Computed values

formula  case  functional  volume [Å³ per atom]  experiment
scheelite-type YVO$_{4}$  -2.4% biaxial strain parallel to (100)  DFT-r2SCAN  11.5  unstrained YVO4 (I41/amd): volume = 13.28 Å³/atom (diffraction)